Computed values

Calculations on tetragonal potassium tetrafluoroindate in I-4m2 with PET-MAD-S 1.6+D3(BJ) (machine-learned potential) yield a lowest optical phonon at the zone centre (negative if imaginary) of -145.7 cm⁻¹. Calculations on orthorhombic cadmium sulphate in Cmcm with DFT-PBEsol yield a calculated band gap of 3.17 eV. With DFT-PBEsol, we obtain for Ta3Fe3S8 in R-3m a net magnetic moment of 0.57 μB/atom. Calculations on MgLu2S4 thiospinel (initialized in the I41/amd phase) with MACE-MPA-0+D3(BJ) (machine-learned potential) yield a volume of 22.9 Å³/atom. Measurements on it find a volume of 23.44 Å³/atom (diffraction). With DFT (LDA), we obtain for tetragonal Ba3VO5 in I4/mcm a largest spin moment on one atom of 0.553 μB. Calculations on GaBAsSb in R3m with PET-OMat-S (machine-learned potential) yield a formation energy of 0.07 eV/atom. Calculations on tetragonal Hf4NbN5 in I4/mmm with DFT-PBEsol yield a lattice constant a of 3.160 Å, a lattice constant c of 22.44 Å, a density of 13.00 g/cm³ and a mean distance to the nearest neighbour of 2.219 Å. Calculations on monoclinic SbVSe2Te2 in P2/m with DFT-PBEsol yield a density of states within about 0.4 eV of the Fermi level of 0.472 states/eV per atom and a largest spin moment on one atom of 1.076 μB. With DFT-PBEsol, we obtain for trigonal CrCdSTe in P3m1 (uniaxially strained by -0.5% along [1-100]) a lattice constant a of 3.798 Å, a lattice constant c of 6.717 Å, a density of 6.391 g/cm³, a mean distance to the nearest neighbour of 2.628 Å, a shortest distance from Te to its first shell of neighbours of 2.723 Å and a longest distance from Te to its first shell of neighbours of 3.072 Å. With DFT-PBEsol, we obtain for cubic ZrIn3 in Pm-3m a density of 8.285 g/cm³, a mean distance to the nearest neighbour of 3.137 Å, a lattice constant a of 4.436 Å and a mean distance from the In site to its 12 nearest neighbours of 3.137 Å. Calculations on rhombohedral Ag2ZnMn3O8 in R-3m with DFT-r2SCAN yield a net magnetic moment of 0.64 μB/atom. Calculations on orthorhombic WMoP2I2 in Pmc21 (external pressure of 1 GPa) with optB88-vdW yield a density of states within about 0.4 eV of the Fermi level of 0.595 states/eV per atom.